Computed values

Task: estimate the WC result for AlCuCo2 in Fm-3m (keeping the Rh2CuAl lattice).
Answer: net magnetic moment 0.4 μB/atom

Task: estimate the vdW-DF-cx result for Au2Ni4MnMgN2 in I4/mmm (-3% isotropic strain within the (100) plane) (remark: not the ground state).
Answer: net magnetic moment 0.4 μB/atom

Q: What does LDA give for full-Heusler SnCo2Mn (-3% isotropic strain within the (001) plane)?
A: The net magnetic moment is 1.2 μB/atom.
Measurements on unstrained SnCo2Mn (Fm-3m) find a saturation moment per atom of 1.258 μB (5 K, SQUID magnetometry).

Q: What does r²SCAN give for MoZrHf2Se8 in C2/m (remark: not the ground state)?
A: The net magnetic moment is 0.2 μB/atom.